Simulation summary

We ran DFT (LDA) on niobium oxide diiodide in C2/m (remark: doubtful: it includes the strain energy of another functional's geometry) and found that its E_form is -1.81 eV atom⁻¹. When LaCeCu2Ge2 in P-6m2 is calculated with DFT-HSE06, the E_form is -0.89 eV atom⁻¹. When CdAl4P4Se in R3m is calculated with DFT-HSE06, the E_form is -0.70 eV atom⁻¹. When VPt3 in Pmmn is calculated with r2SCAN+rVV10, the E_form is -0.49 eV atom⁻¹. As measured, VPt3 (I4/mmm) has a formation enthalpy of -110 kJ/mol (direct synthesis calorimetry at 1473 K). We ran SCAN on MgBeSnPbP4 in Ama2 (remark: doubtful: it includes the strain energy of another functional's geometry) and found that its E_form is -0.17 eV atom⁻¹. We ran DFT-HSE06 on BaSr2MgP2O in I4mm and found that its E_form is -1.41 eV atom⁻¹. When Cs2CdSnTeSe3 in Cm is calculated with optB88-vdW (remark: doubtful: it includes the strain energy of another functional's geometry), the E_form is -0.90 eV atom⁻¹. When HfGa2 in Cmcm is calculated with DFT-r2SCAN, the E_form is -0.41 eV atom⁻¹.